Task: estimate the HSE06 result for Se1 Si1 Y2 in P4/mmm (remark: without LO-TO splitting).
Answer: highest Γ-point phonon frequency 282 1/cm

Q: What does r2SCAN give for Co8 Pd1 in I4/mmm (ε_biax = +3% in the (001) plane)?
A: The magnetic moment is 1.71 μB per atom.

Task: estimate the rVV10 result for Cu3 Nb1 in Pm3̄m.
Answer: formation energy 0.32 eV atom⁻¹

Q: What does r²SCAN+D3(BJ) give for Hf2 Pt1 S6 in P3̄m1?
A: The lowest q = 0 optical phonon frequency ν_opt (minus sign if imaginary) is 21.63 1/cm.

Q: What does PBEsol give for Hg5 Se2 Te3 in R3m (+1.5% [11̄00] uniaxial strain) (remark: without LO-TO splitting)?
A: The highest Γ-point phonon frequency is 164 1/cm.

Task: estimate the LAK result for CaNi3Al2 in P6/mmm.
Answer: atomic volume 15.4 Å3/atom

Q: What does HSE06 give for Si1 Ti1 Zr1 in I4/mmm?
A: The electronic density of states near the Fermi level (within about 0.2 eV) is 0.736 states/eV per atom.

Q: What does OFR2 give for alpha-calcium?
A: The computed bandgap energy is 0.00 eV.
Experiment gives Ca (Fm-3m) a band gap of 0 eV (a metal, no gap).

Q: What does PBEsol give for Mg3PtAl3Ge2 in P-62m?
A: The bulk modulus is 86 GPa.

Q: What does LDA give for tin(IV) selenide in R3̄m (remark: doubtful: it includes the strain energy of another functional's geometry)?
A: The E − E_1T is 11.29 meV atom⁻¹.

Q: What does LDA give for CsKClI in R3m?
A: The atomic volume is 37.8 Å3/atom.

Task: estimate the HSE03 result for Rh2Ni3 in Immm (-1.5% biaxial strain in the (100) plane).
Answer: electronic density of states near the Fermi level (within about 0.2 eV) 0.418 states/eV per atom, degree of spin polarisation around E_F -47.36 %, largest local magnetic moment (spin contribution) 1.157 Bohr magnetons, strain energy -12.30 meV atom⁻¹ and average in-plane stress (σ_xx + σ_yy)/2 (tensile > 0) -3.209 GPa

Q: What does r2SCAN give for sinoite (disilicon dinitride oxide) (ε_biax = -1.6% in the (100) plane)?
A: The strain energy is 5.550 meV atom⁻¹ and the average in-plane stress (σ_xx + σ_yy)/2 (tensile > 0) is -4.687 GPa.

Q: What does HSE06 give for NbMo3Ru4 in P-6m2?
A: The electronic density of states near the Fermi level (within about 0.2 eV) is 0.703 states/eV per atom.

Q: What does r²SCAN+SOC give for Pd1 Pt1 Sc1 Sn1 in F4̄3m?
A: The electronic density of states near the Fermi level (within about 0.2 eV) is 0.437 states/eV per atom and the mean magnitude of the group velocity on the Fermi surface is 5.702 10⁵ m/s.

Q: What does HSE06 give for Na3 O3 Y1 in Pm3̄m?
A: The atomic volume is 14.3 Å3/atom.

Q: What does SOGGA give for H2 K1 P1 in Imm2?
A: The formation energy is -0.24 eV atom⁻¹.

Task: estimate the SevenNet-0 (machine-learned potential) result for Rh3 Ru1 in P6̄m2.
Answer: G_Hill 54.16 GPa, aggregate Young's modulus Y (VRH) 151.8 GPa, elastic tensor component C11 323.9 GPa, elastic tensor component C12 219.7 GPa, elastic tensor component C13 214.8 GPa and elastic tensor component C33 358.9 GPa

Q: What does optB88-vdW give for strontium trisulfide in P4̄2₁m?
A: The atomic volume is 22.5 Å3/atom.

Task: estimate the r2SCAN result for Al1 As2 Ga2 P1 in Imm2.
Answer: formation energy -0.54 eV atom⁻¹

Task: estimate the PET-OMat-S (machine-learned potential) result for Pd1 Sb2 Sn1 in Cmmm.
Answer: atomic volume 25.3 Å3/atom

Task: estimate the r2SCAN result for pyroxene-type BiGaO₃ (+1.2% [001] uniaxial strain).
Answer: computed bandgap energy 2.42 eV

Task: estimate the PET-OMAD-S (machine-learned potential) result for Cd1 Rh5 in P4/mmm.
Answer: formation energy 0.01 eV atom⁻¹

Q: What does mBEEF give for Cu2 O3 Sr1 in Cmmm?
A: The electronic density of states near the Fermi level (within about 0.4 eV) is 0.295 states/eV per atom.